monoclinic TaSbSe₅ in Pm
functional: PBE
average volume per atom: 39 Å^3/atom

cubic AsTe in F-43m
functional: r2SCAN+D3(BJ)
average volume per atom: 35 Å^3/atom

cubic gallium(III) nitride
functional: revPBE+D3
average volume per atom: 12 Å^3/atom
experiment: GaN (P63mc): volume 11.52 Å³/atom (diffraction)

rhombohedral HfSiC₂ in R3m, at 3 GPa
functional: PBE
average volume per atom: 13 Å^3/atom

rhombohedral In₄AlN₃P₂ in R3m
functional: revPBE
average volume per atom: 19 Å^3/atom

Mn3Fe3GaSi in R3m
functional: PBE
remark: doubtful
average volume per atom: 12 Å^3/atom

orthorhombic SnSi₂O₆ in C222, +1% uniaxial strain along [010]
functional: PET-OMat-S (machine-learned potential)
average volume per atom: 17 Å^3/atom

InGa2SbBi2 in P3m1, -0.75% biaxial strain in the (0001) plane
functional: vdW-DF-cx
average volume per atom: 33 Å^3/atom

cubic SrCaHfAlO₆ in F-43m, -4.5% biaxial strain in the (001) plane
functional: PBE
average volume per atom: 12 Å^3/atom

cubic indium zinc sulfide
functional: PBEsol
average volume per atom: 21 Å^3/atom
experiment: volume 21.21 Å³/atom (diffraction)

orthorhombic TiWO₅ in Amm2
functional: vdW-DF-C09
average volume per atom: 13 Å^3/atom

cubic ordered Cu₂Sn₀.₅Si₀.₅O₄ in F-43m
functional: PBE
average volume per atom: 11 Å^3/atom

tetragonal TaVSe₅ in I4mm
functional: PBE
remark: doubtful
average volume per atom: 38 Å^3/atom

Sc2Ga2AlN5 in I4mm
functional: PBE
average volume per atom: 10 Å^3/atom

orthorhombic Na₂AuP in Cmcm
functional: PBE
average volume per atom: 22 Å^3/atom

tetragonal CoNiSi₂ in P4/mmm, -2.4% biaxial strain in the (100) plane
functional: LDA
average volume per atom: 10 Å^3/atom

Ba2CaTi3O9 in P4/mmm
functional: rigid-ion Morse (force field)
average volume per atom: 12 Å^3/atom

monoclinic yttrium niobate (YNbO₄) in P2₁, +1.5% uniaxial strain along [001]
functional: MACE-MPA-0 (machine-learned potential)
average volume per atom: 13 Å^3/atom
experiment: unstrained YNbO4 (C2/c): volume 12.22 Å³/atom (diffraction)

SnSiGe2 in R3m, +2.4% uniaxial strain along [0001]
functional: GFN1-xTB (tight binding)
average volume per atom: 26 Å^3/atom

Pb5STe4 in I4/mmm
functional: PBEsol
average volume per atom: 32 Å^3/atom

tetragonal RuNbN₂ in P4/mmm
functional: SCAN
average volume per atom: 10 Å^3/atom

trigonal Ga₂NP in P3m1
functional: PBE
average volume per atom: 16 Å^3/atom

tetragonal ordered ZnS₀.₅Se₀.₅ in P-4m2
functional: LAK
average volume per atom: 22 Å^3/atom

rhombohedral CoFe in R-3m
functional: PBEsol
average volume per atom: 11 Å^3/atom
experiment: CoFe (Pm-3m): volume 11.66 Å³/atom (diffraction)

cubic titania (TiO₂) in Fd-3m
functional: PBE+U
average volume per atom: 26 Å^3/atom
experiment: TiO2 (P42/mnm): volume 10.39 Å³/atom (300 K, diffraction)

monoclinic ordered GeS₀.₂₅Se₀.₅Te₀.₂₅ in Pm, +1.5% uniaxial strain along [100]
functional: LDA
average volume per atom: 23 Å^3/atom

hcp Ta in P63/mmc
functional: PBE
average volume per atom: 19 Å^3/atom
experiment: Ta (P-421m): volume 18.44 Å³/atom (295 K, diffraction)

hexagonal ordered InSe₀.₅S₀.₅ in P-6m2, +1.6% biaxial strain in the (0001) plane
functional: SevenNet-l3i5+D3(BJ) (machine-learned potential)
average volume per atom: 29 Å^3/atom

TaVN2 in P-6, at 3 GPa
functional: PBE
average volume per atom: 10 Å^3/atom

tetragonal ordered RuGe₀.₅Si₀.₅ in P4/mmm, -1% biaxial strain in the (110) plane
functional: PBE
average volume per atom: 13 Å^3/atom

rhombohedral ordered InP₀.₅Sb₀.₅ in R-3m
functional: LDA
average volume per atom: 23 Å^3/atom

tetragonal SrSnSi₂ in P4/mmm, at 0.5 GPa
functional: PBE
average volume per atom: 23 Å^3/atom